Simulation summary

We ran PBEsol on orthorhombic Mg$_{2}$ScTa (space group #25) and found that its length of lattice vector a is 2.901 Å, its unit-cell edge length b is 5.275 Å, its lattice constant c is 5.258 Å, its crystal density is 5.665 g/cm³, its avg. NN distance r$_{NN}$ is 2.901 Å and its shortest Ta–neighbor distance in the first coordination shell is 2.901 Å.
When monoclinic Mg$_{2}$CdZn$_{3}$O$_{6}$ (space group #8) (under biaxial strain of +0.5% in the (001) plane) is calculated with PBEsol, the length of lattice vector a is 17.20 Å, the unit-cell edge length b is 3.289 Å, the lattice constant c is 5.642 Å, the crystal density is 5.012 g/cm³, the avg. NN distance r$_{NN}$ is 1.981 Å and the shortest Cd–neighbor distance in the first coordination shell is 2.144 Å.
In experiments on GeO2 (tetragonal, P42/mnm) at ambient pressure, the density is 6.24 g/cm³. When β-quartz GeO$_{2}$ (under 3 GPa) is calculated with LDA, the length of lattice vector a is 5.252 Å, the lattice constant c is 5.931 Å, the crystal density is 3.678 g/cm³, the avg. NN distance r$_{NN}$ is 1.731 Å, the shortest O–neighbor distance in the first coordination shell is 1.731 Å and the distance from O to its farthest first-shell neighbor is 1.731 Å.
When orthorhombic Nb$_{5}$V$_{2}$C$_{3}$N$_{4}$ (space group #44) (under biaxial strain of -2.4% in the (001) plane) is calculated with PBEsol, the length of lattice vector a is 2.996 Å, the unit-cell edge length b is 4.224 Å, the lattice constant c is 21.95 Å, the crystal density is 7.871 g/cm³, the avg. NN distance r$_{NN}$ is 2.100 Å and the shortest C–neighbor distance in the first coordination shell is 2.094 Å.
When V2O5 (Pmmn) is measured, a = 11.51, c = 4.37 Å (single crystal, on the paper's own axes). When unstrained V2O5 (Pmmn) is measured, the density is 3.35 g/cm³ (298 K). We ran PBEsol on α-V2O5 (space group Pmmn) (+1% biaxial strain in the (100) plane) and found that its length of lattice vector a is 3.520 Å, its unit-cell edge length b is 11.65 Å, its lattice constant c is 4.378 Å, its crystal density is 3.366 g/cm³, its avg. NN distance r$_{NN}$ is 1.691 Å and its shortest O–neighbor distance in the first coordination shell is 1.583 Å.
When trigonal Cd$_{8}$SSe$_{4}$Te$_{3}$ (space group #156) (under biaxial strain of -0.5% in the (0001) plane) is calculated with PBE, the length of lattice vector a is 4.450 Å, the lattice constant c is 29.37 Å, the crystal density is 5.373 g/cm³, the avg. NN distance r$_{NN}$ is 2.703 Å, the shortest Cd–neighbor distance in the first coordination shell is 2.567 Å and the distance from Cd to its farthest first-shell neighbor is 2.867 Å.
When orthorhombic Fe$_{4}$TeSeO$_{12}$ (space group #65) is calculated with PBEsol, the length of lattice vector a is 6.213 Å, the unit-cell edge length b is 6.217 Å, the lattice constant c is 8.865 Å, the crystal density is 6.033 g/cm³ and the avg. NN distance r$_{NN}$ is 1.875 Å.
We ran r2SCAN on NaLaSn2O6 (space group Fm-3m) (at 10 GPa) and found that its length of lattice vector a is 7.920 Å, its crystal density is 6.623 g/cm³, its avg. NN distance r$_{NN}$ is 2.144 Å, its shortest Sn–neighbor distance in the first coordination shell is 1.980 Å, its distance from Sn to its farthest first-shell neighbor is 1.980 Å and its dilatation ΔV/V is -4.930 %.
When rhombohedral ordered Sn$_{0.125}$Ge$_{0.125}$Si$_{0.75}$ (space group #160) (under biaxial strain of +3.6% in the (0001) plane) is calculated with PBE, the length of lattice vector a is 8.275 Å, the lattice constant c is 9.616 Å, the crystal density is 3.143 g/cm³, the avg. NN distance r$_{NN}$ is 2.438 Å, the shortest Ge–neighbor distance in the first coordination shell is 2.506 Å and the distance from Ge to its farthest first-shell neighbor is 2.599 Å.
Experimentally, unstrained AuCuSn2 (P-3m1) has a = 4.26, c = 5.269 Å (single crystal, X-ray diffraction). We ran PBEsol on trigonal AuCuSn$_{2}$ (space group #164) (+1.5% strain applied along the [0001] axis) and found that its length of lattice vector a is 4.208 Å, its lattice constant c is 5.329 Å, its crystal density is 10.12 g/cm³, its avg. NN distance r$_{NN}$ is 2.690 Å, its shortest Sn–neighbor distance in the first coordination shell is 2.715 Å and its distance from Sn to its farthest first-shell neighbor is 2.830 Å.
When GeCSe4 (space group C2/m) (at 6 GPa) is calculated with PBEsol, the length of lattice vector a is 10.07 Å, the unit-cell edge length b is 6.073 Å, the lattice constant c is 7.929 Å, the crystal density is 5.503 g/cm³, the avg. NN distance r$_{NN}$ is 2.033 Å and the shortest Se–neighbor distance in the first coordination shell is 1.830 Å.
When trigonal PdNi$_{6}$Cu$_{2}$Sn$_{3}$ (space group #164) is calculated with PBEsol, the length of lattice vector a is 4.191 Å, the lattice constant c is 10.31 Å, the crystal density is 9.967 g/cm³, the avg. NN distance r$_{NN}$ is 2.520 Å, the shortest Cu–neighbor distance in the first coordination shell is 2.494 Å and the distance from Cu to its farthest first-shell neighbor is 2.565 Å.
We ran PBEsol on orthorhombic Ba$_{3}$HfZr$_{2}$O$_{9}$ (space group #65) and found that its length of lattice vector a is 5.909 Å, its unit-cell edge length b is 17.73 Å, its lattice constant c is 4.178 Å, its crystal density is 6.956 g/cm³, its avg. NN distance r$_{NN}$ is 2.257 Å and its shortest O–neighbor distance in the first coordination shell is 2.075 Å.
We ran PBE on hexagonal Sc$_{2}$Zn$_{2}$CP$_{2}$ (space group #187) (under biaxial strain of -2.4% in the (0001) plane) and found that its length of lattice vector a is 3.718 Å, its lattice constant c is 9.634 Å, its crystal density is 4.242 g/cm³, its avg. NN distance r$_{NN}$ is 2.244 Å, its shortest Sc–neighbor distance in the first coordination shell is 2.147 Å and its distance from Sc to its farthest first-shell neighbor is 2.823 Å.
We ran r2SCAN+D3(BJ) on trigonal TaMoS$_{3}$Se (space group #156) (under biaxial strain of +1% in the (0001) plane) and found that its length of lattice vector a is 3.314 Å, its lattice constant c is 12.37 Å, its crystal density is 6.379 g/cm³, its avg. NN distance r$_{NN}$ is 2.463 Å, its shortest S–neighbor distance in the first coordination shell is 2.424 Å and its distance from S to its farthest first-shell neighbor is 2.466 Å.
When NbMoS4 (space group P-6m2) (+2% biaxial strain in the (0001) plane) is calculated with PBE+D3(BJ), the length of lattice vector a is 3.291 Å, the lattice constant c is 11.91 Å, the crystal density is 4.713 g/cm³, the avg. NN distance r$_{NN}$ is 2.448 Å, the shortest Mo–neighbor distance in the first coordination shell is 2.432 Å and the distance from Mo to its farthest first-shell neighbor is 2.432 Å.